First-principles data

PBEsol predicts that the (100) surface of CsRbBi2S4 [C2] (15.7 Å film) has a VBM depth below vacuum of 4.47 eV. PBEsol gives a (101̄0) slab of LaPt₂Ga [P6₃/mmc] (thickness t = 15.2 Å) a near-Fermi-level density of states (DOS, window half-width ≈ 0.2 eV) of 0.503 states/eV per atom. r²SCAN+D3(BJ) predicts that a 2D sheet of CaSn₂S₅ [Pmmn] (2-layer-thick film) has an electron affinity χ of 4.89 eV. LDA gives MgZr₆Bi₂ [P6̄2m] a near-Fermi-level density of states (DOS, window half-width ≈ 0.2 eV) of 0.733 states/eV per atom. WC gives Sr-site K (K_Sr) in SrWO₄ [C2/c] (1 out of 4) (remark: doubtful: it includes the strain energy of another functional's geometry) an energy of substitution of 5.51 eV. rev-vdW-DF2 predicts that a (100) slab of YNbSn [P4/nmm] (thickness t = 4.2 Å) (remark: doubtful) has a near-Fermi-level density of states (DOS, window half-width ≈ 0.2 eV) of 1.433 states/eV per atom. HSE06 predicts that a (100) slab of CuInS₂ [Pnma] (thickness t = 6.4 Å) has an electron affinity χ of 4.22 eV. Measurements on CuInS2 (chalcopyrite, I-42d) find an electron affinity of 4.04 eV. r²SCAN+D4 predicts that Mg-site Ag (Ag_Mg) in MgAu₂F₈ [P2₁/c] (1 out of 4) has a theoretical width of the largest electronic gap close to EF of 1.535 eV and a theoretical highest occupied to lowest unoccupied eigenvalue gap of 0.619 eV. HSE06 gives Si-site Mn (Mn_Si) in chalcopyrite ZnSiP₂ [I4̄2d] (1 out of 10) a theoretical width of the largest electronic gap close to EF of 1.069 eV, a theoretical highest occupied to lowest unoccupied eigenvalue gap of 0.123 eV, a total spin moment per cell of 3 μ_B and a maximum site-projected spin moment of 3.761 μ_B. When undoped ZnSiP2 (I-42d) is measured, the band gap is 2.07 eV (experimental pseudodirect gap quoted from Landolt-Börnstein). HSE06 predicts that LaTiO3 [R-3c] has a near-Fermi-level density of states (DOS, window half-width ≈ 0.4 eV) of 0.354 states/eV per atom. HSE06 gives a neutral Sr-site vacancy (V_Sr) (site 1 of 2) in Sr₂TlInI₆ [R3] (30-atom simulation cell, with respect to the elemental phases) a defect formation energy of 4.81 eV. r²SCAN+rVV10 gives Al-site Ga (Ga_Al) in Zr₂ZnAl [I4/mmm] (1 out of 8) an energy of substitution of -0.34 eV.